Compound; Space group; Case; experimental value; Theory; Remark; Vacuum work function [eV]
PdCo6Fe(11-20) surface; P3m1; film 6.3 angstroms in thickness; -; HSE06; doubtful: the run may have ended in a false, metastable or unconverged electronic or spin state; 4.18
Sn2ZnLu; -; (100) thin film, approximately 8 Å thick, with Y on the outermost Lu sites; -; HSE06; -; 3.81
Hf3Co2Zn3; P-62m; (10-10) surface, 11.6 Å film; -; HSE06; -; 3.78
Sn4Pd2Sb(10-11) surface; R-3m; film 7.7 angstroms in thickness; -; r2SCAN+SOC; -; 4.27
GaInYLa; -; (110) thin film, approximately 8 Å thick; -; HISS+SOC; -; 3.51
AlZnCuPd; -; (110) thin film, approximately 11 Å thick, with In on the outermost Al sites; -; r2SCAN; -; 4.53
TaZrTiSe6; R3; 2D sheet, number of layers: 2; -; MGGAC; -; 5.37
RuRh3; I4/mmm; (100) surface, 5.7 Å film; -; HSE06; -; 4.85
IrCo3Ni; R3m; (11-20) surface, 7.7 Å film; -; BEEF-vdW; -; 4.71
Sc7Y3(010) surface; C2/m; film 7.0 angstroms in thickness; -; HSE06; -; 2.74
In2IrSr; -; (001) thin film, approximately 8 Å thick, with Cd on the outermost In sites; -; rMS-RPBEl; -; 3.46
LiAuP2; C2/m; (010) surface, 11.3 Å film; -; r2SCAN; -; 4.92
BiAu; -; (10-10) thin film, approximately 12 Å thick; -; HISS; -; 4.10
PtV3N(100) surface; C2/m; film 13.2 angstroms in thickness; -; HSE03; -; 4.88
Zr4SiC2P; P-6m2; (11-20) surface, 6.7 Å film; -; r2SCAN; -; 3.08
Sn2Pd3Mg2(11-20) surface; R3m; film 6.7 angstroms in thickness; -; optPBE-vdW; -; 4.42
Nb2HfGe; -; (001) thin film, ~8 Å thick, indexed on the ordered crystal's axes; -; vdW-DF-C09; -; 3.92
MoNb8; -; (110) thin film, approximately 14 Å thick, with Ta on the outermost Nb sites; -; r2SCAN; -; 4.86
Ti5C4O(010) surface; Immm; film 8.5 angstroms in thickness; -; LDA; -; 3.95
BiAu2BaSb(100) surface; P4/nmm; film 4.9 angstroms in thickness; -; r2SCAN+rVV10; doubtful; 3.38
Mo2W4Ta3(0001) surface; P-3m1; film 16.5 angstroms in thickness; -; r2SCAN+SOC; -; 3.71
ZnNi5Sc4(110) surface; P4/mmm; film 8.8 angstroms in thickness; -; PBEsol; -; 3.73
β-SbO2(001) surface; C2/c; film 6.5 angstroms in thickness; -; r2SCAN; -; 5.10
In2NiDy(001) surface; Cmcm; film 3.7 angstroms in thickness; -; r2SCAN+SOC; doubtful; 4.02
IrCaO4(010) surface; P21/c; film 10.3 angstroms in thickness; -; PBEsol; doubtful: the cell isn't fully relaxed; 5.05
Y3Te2Se(110) surface; I4/mmm; film 5.9 angstroms in thickness; -; HSE06; -; 3.16
Cu2O3(110) surface; Fdd2; film 3.7 angstroms in thickness; -; r2SCAN+rVV10; -; 6.66
TaWN; P3m1; (11-20) surface, 4.6 Å film; -; vdW-DF; -; 3.46
NiS2; Pnnm; (100) surface, 9.0 Å film; -; HSE06; -; 5.27
Ag5Au(10-10) surface; P-62m; film 12.9 angstroms in thickness; -; PBEsol; -; 4.35
Ca3Au2AgIn3; P-62m; (10-10) surface, 13.7 Å film; -; HSE06; -; 3.16
alpha-Co(0001) surface; P63/mmc; film 9.9 angstroms in thickness; work function = 5.1 eV (hcp, (0001) face, 300 K, photoemission); HSE06; doubtful: the cells may be in different spin or electronic states, so their differences needn't come from the stated change; 4.69